Simulation summary

[DFT (PBEsol)] Cd2Zn3Se4Te in Imm2 (remark: without LO-TO splitting): maximum zone-center phonon frequency (no LO-TO splitting) = 217 1/cm
[LAK] W3Te4S2 in P1, #1 (remark: doubtful: it includes the strain energy of another functional's geometry): mixing enthalpy with respect to R3m WS2 and R3m WTe2 = 17.23 meV atom⁻¹
[DFT (PBEsol)] Ti2AuC in R3m: (ρλ)_avg over directions = 11.48 10⁻¹⁶ Ω m², ρλ figure of merit for basal-plane transport = 9.984 10⁻¹⁶ Ω m², out-of-plane (c-axis) ρλ product = 16.38 10⁻¹⁶ Ω m², isotropic Poisson ratio (VRH) = 0.372, isotropic aggregate V_P = 5.034 km s⁻¹, transverse elastic wave velocity in the polycrystal = 2.275 km s⁻¹
[DFT (r2SCAN)] AlB3N4 in P-4m2, #115, at 6 GPa: ΔV/V_0 = -1.753 %
[DFT (PBEsol)] CuBO2 in I-42d, #122: Voigt–Reuss–Hill shear modulus = 76.89 GPa, Young's modulus (Voigt–Reuss–Hill average) = 207.2 GPa, C11 = 328.2 GPa, C12 = 181.3 GPa, C13 = 176.3 GPa
[hybrid DFT (HSE06)] ordered GeS0.2Se0.6Te0.2 in R3m, #160, -1% biaxial strain in the (0001) plane: calculated energy band gap = 0.36 eV
[PET-OMAD-S (machine-learned potential)] Ti3Mo5 in P-4m2 (remark: without LO-TO splitting): maximum zone-center phonon frequency (no LO-TO splitting) = 295 1/cm
[hybrid DFT (HSE06)] Sc3GaN in P63/mmc: atomic volume = 17.3 Å³ per atom
[DFT (r2SCAN)] RuW2Ta2 in C2/m, #12: mass per unit volume = 17.05 g cm⁻³, mean NN distance = 2.712 angstrom, unit-cell edge length a = 13.16 angstrom, b lattice parameter = 4.425 angstrom, c lattice constant = 2.808 angstrom, lattice parameter β (conventional cell) = 98.25 degrees
[rev-vdW-DF2] ordered Hf0.5Zr0.5S1.5Te0.5 in P3m1, #156 (remark: doubtful: it includes the strain energy of another functional's geometry): ΔE_f = -1.52 eV per atom
[DFT (r2SCAN)] PtPdLa2 in Amm2, #38, on the lattice of La2PdCu: mean NN distance = 3.049 angstrom, average of the 9 shortest interatomic distances from the Pt site = 3.098 angstrom
[hybrid DFT (HSE06)] MgCd3S2Se2 in R3m: unit-cell edge length a = 3.899 angstrom, c lattice constant = 38.24 angstrom, mass per unit volume = 5.775 g cm⁻³, mean NN distance = 2.735 angstrom, minimum distance from S to its nearest neighbors = 2.659 angstrom, largest S–ligand distance in the first coordination shell = 2.757 angstrom
[DFT-LDA] IrTi3 in Fm-3m, #225: calculated energy band gap = 0.00 eV; vs observed: IrTi3 (Pm-3n): band gap 0 eV (a metal, no gap)
[hybrid DFT (HSE06)] ordered LiGa0.5Al0.5Se2 in I-42m, #121: ΔE_f = -1.12 eV per atom
[DFT-LDA] CsKNaH2F in I4mm (remark: doubtful: the cell and its end members may not have kept one structure): mixing enthalpy with respect to Immm CsNa2H2F and Immm CsK2H2F = 13.54 meV atom⁻¹
[MACE-MPA-0 (machine-learned potential)] Ag2SbTe in P-6m2: C44 = 16.35 GPa, isotropic Poisson ratio (VRH) = 0.397, isotropic aggregate V_P = 3.107 km s⁻¹, transverse elastic wave velocity in the polycrystal = 1.284 km s⁻¹, Debye temperature (elastic) = 147.7 K
[MS-B86bl] Ta3Si in Pm-3m: atomic volume = 16.6 Å³ per atom
[r²SCAN+SOC] AlW3Zr2 in R-3m, #166: atomic volume = 18.1 Å³ per atom
[DFT (r2SCAN)] LaIr in P63/mmc: ρ(300 K) = 20.6 μΩ-cm
[AM05] ordered K2S0.5Se0.5 in R-3m, #166: calculated energy band gap = 2.29 eV
[DFT (r2SCAN)] HgNa2SiS3Se in Cm, #8 (remark: without LO-TO splitting): maximum zone-center phonon frequency (no LO-TO splitting) = 539 1/cm
[hybrid DFT (HSE06)] BeHF in I212121, #24 (remark: doubtful: two programs disagree under PBEsol): unit-cell edge length a = 4.181 angstrom, F–neighbour distance averaged over the 2 closest atoms = 1.545 angstrom
[optB88-vdW] ZnSe in P42/mnm, #136: atomic volume = 25.2 Å³ per atom; vs observed: ZnSe (F-43m): volume 22.55 Å³/atom (diffraction)
[DFT (r2SCAN)] In2CoY in Cmcm, #63: ΔE_f = -0.32 eV per atom
[DFT (PBEsol)] RuFrCl4F2 in P-1, #2 (remark: not the ground state): mass per unit volume = 4.070 g cm⁻³, mean NN distance = 2.242 angstrom, c lattice constant = 6.249 angstrom, avg. NN distance (F) = 1.885 angstrom, avg. NN distance (Cl) = 2.286 angstrom
[DFT (PBEsol)] SnIrTe4 in C2/m, #12: Debye temperature (elastic) = 185.4 K
[DFT (r2SCAN)] TiZnO3 in Cmc21, #36 (remark: doubtful): electron effective mass = 2.23 m0
[HSE06+D3(BJ)] TeBiBr in P3m1, #156: calculated energy band gap = 1.59 eV; vs observed: optical gap 0.55 eV (light polarised E parallel to c)
[PET-OMat-S (machine-learned potential)] MgPb2S3 in P-3m1, #164: atomic volume = 23.9 Å³ per atom
[DFT (r2SCAN)] RhZnTlI6 in P312, #149, on the lattice of TlCdRhI6 (remark: without LO-TO splitting): maximum zone-center phonon frequency (no LO-TO splitting) = 191 1/cm
[DFT (PBEsol)] AlZnMg in I4mm, #107: Debye temperature (elastic) = 355.6 K
[DFT (r2SCAN)] Bi2SrBaO2S3 in Cm, #8: atomic volume = 24.0 Å³ per atom